First-principles data

TiIrO4 (Cmmm) (+2% uniaxial strain along [001]) was studied in DFT-PBEsol, where its cell volume per atom equals 10.6 Å3/atom. BaCuSb (P63/mmc) (at 1 GPa) was studied in MACE-MPA-0 (machine-learned potential), where its cell volume per atom equals 28.7 Å3/atom. Within SevenNet-0+D3(BJ) (machine-learned potential), rhombohedral InSe (-1% [0001] uniaxial strain) is found to have a cell volume per atom of 29.6 Å3/atom. Within GFN1-xTB (tight binding), GeC (R-3m) is found to have a cell volume per atom of 12.9 Å3/atom. Within PET-MAD-S 1.6+D3(BJ) (machine-learned potential), CdZnCl4 (C2/m) is found to have a cell volume per atom of 22.9 Å3/atom. Ga5PSb4 (P4/mmm) (at 1.5 GPa) was studied in DFT (LDA), where its cell volume per atom equals 20.0 Å3/atom. WSiO4 (P4/mmm) (at a pressure of 5 GPa) was studied in DFT-PBE, where its cell volume per atom equals 9.0 Å3/atom. NiPt (P2) (-0.8% [001] uniaxial strain) was studied in DFT-PBE, where its cell volume per atom equals 13.4 Å3/atom. Within DFT-r2SCAN, body-centered cubic Ag is found to have a cell volume per atom of 17.4 Å3/atom. Experiment gives Ag (Fm-3m) a volume of 17.06 Å³/atom (diffraction). zinc-blende Si0.5Ge0.5 was studied in DFT-PBEsol, where its cell volume per atom equals 21.3 Å3/atom. NiIn4 (Ccce) (biaxially strained by -1% in the (001) plane) was studied in DFT-PBEsol, where its cell volume per atom equals 21.7 Å3/atom. Within DFT (LDA), WSe3 (Cmcm) is found to have a cell volume per atom of 30.1 Å3/atom. Within DFT (LDA), WMoSe4 (P-6m2) (-2.25% uniaxial strain along [0001]) is found to have a cell volume per atom of 19.0 Å3/atom. beta-quartz SiO2 (biaxially strained by +0.5% in the (0001) plane) was studied in DFT-PBEsol, where its cell volume per atom equals 13.9 Å3/atom. In experiments on unstrained SiO2 (P6222), the volume is 13.23 Å³/atom (diffraction). Within PET-OMAD-S (machine-learned potential), LaRu3Si2 (P6/mmm) (+1.2% biaxial strain in the (0001) plane) is found to have a cell volume per atom of 16.5 Å3/atom. In the lab, unstrained LaRu3Si2 (P63/m) shows a volume of 16.55 Å³/atom (diffraction). rutile-type RhO2 was studied in MACE-MPA-0 (machine-learned potential), where its cell volume per atom equals 10.9 Å3/atom. ordered Hf0.25Zr0.5Ti0.25O2 (Pm) (+3.6% [100] uniaxial strain) was studied in DFT-PBEsol, where its cell volume per atom equals 19.8 Å3/atom. NaLaSn2O6 (Fm-3m) was studied in DFT-PBE, where its cell volume per atom equals 13.5 Å3/atom. Within DFT-PBE, LuGa2AlO6 (Cm) (biaxially strained by +3% in the (001) plane) is found to have a cell volume per atom of 12.2 Å3/atom. Within PET-OMat-S+D3(BJ) (machine-learned potential), ordered GaP0.8As0.2 (I-4) is found to have a cell volume per atom of 20.7 Å3/atom. Within DFT-PBEsol, RuNiCuAl3 (Amm2) is found to have a cell volume per atom of 12.7 Å3/atom. Bi3AsSe3Te3 (R3m) was studied in GFN1-xTB (tight binding), where its cell volume per atom equals 26.6 Å3/atom. Within rigid-ion Morse (force field), CrFe3O6 (R3) is found to have a cell volume per atom of 9.6 Å3/atom. Within PET-OMat-S (machine-learned potential), YTi2Si2 (P-3m1) is found to have a cell volume per atom of 20.9 Å3/atom. Within SevenNet-0+D3(BJ) (machine-learned potential), In2GaAlO6 (P-6m2) (+2.25% uniaxial strain along [0001]) is found to have a cell volume per atom of 11.5 Å3/atom. Within RPBE, calcite CaCO3 is found to have a cell volume per atom of 13.2 Å3/atom. Measurements on it find a volume of 12.26 Å³/atom (diffraction). Within CHGNet 0.3.0 (machine-learned potential), chalcopyrite AgGaS2 (I-42d) (at a pressure of 1 GPa) is found to have a cell volume per atom of 21.7 Å3/atom. Experiment gives AgGaS2 (I-42d) at ambient pressure a volume of 21.15 Å³/atom (diffraction). Within PET-OMat-S (machine-learned potential), CoNi2B3 (C2/m) (at a pressure of 6 GPa) is found to have a cell volume per atom of 7.8 Å3/atom. MgO (+0.75% [110] uniaxial strain) was studied in rigid-ion Morse (force field), where its cell volume per atom equals 9.6 Å3/atom. Experimentally, unstrained MgO (Fm-3m) has a volume of 9.34 Å³/atom (diffraction). Cu6Al5 (C2/c) (biaxially strained by +2% in the (001) plane) was studied in DFT-PBEsol, where its cell volume per atom equals 14.4 Å3/atom. Within DFT-r2SCAN, AuAg2CuIn (R3m) is found to have a cell volume per atom of 17.4 Å3/atom. Cs2SnI6 (Fm-3m) was studied in PET-MAD-S 1.6+D3(BJ) (machine-learned potential), where its cell volume per atom equals 43.0 Å3/atom. Experimentally, Cs2SnI6 (Fm-3m) has a volume of 43.67 Å³/atom (293 K, diffraction).